trigonal Mo3WHf2N6 (space group P3m1), 6 GPa by PET-MAD-S 1.6 (machine-learned potential) → volume 10.4 Å³/atom
orthorhombic ZrMoS4 (space group Cmmm) by DFT-r2SCAN → volume 21.0 Å³/atom
hexagonal Sn2CoFe (space group P6/mmm) by r²SCAN+rVV10 → density of states within about 0.4 eV of the Fermi level 0.708 states/eV per atom, spin polarisation near the Fermi level -27.46 %, largest spin moment on one atom 2.550 μB
monoclinic Ni3Co2Fe (space group P2/m), +1.5% (001) biaxial strain by EAM (force field) → energy relative to the unstrained cell 5.266 meV/atom, mean in-plane stress, positive in tension 4.811 GPa
MgZn4O5 (space group Imm2), +2.4% uniaxial strain along [010] by DFT-r2SCAN → computed smallest direct gap 1.556 eV [experiment: Zn0.8Mg0.2O (alloy, Fm-3m): smallest direct gap = 4.73 eV (film, abstract says band gap)]
monoclinic CrZrHf2C4 (space group C2/m) by PET-OMat-S (machine-learned potential) → volume 11.7 Å³/atom
trigonal ordered Mg0.5Cd0.5Se (space group P3m1) by DFT (LDA) → lowest optical phonon at the zone centre (negative if imaginary) 41.95 cm⁻¹
ZnGaAlO4 (space group Imma), +1% biaxial strain in the (001) plane by GLLB-SC → computed band gap 5.53 eV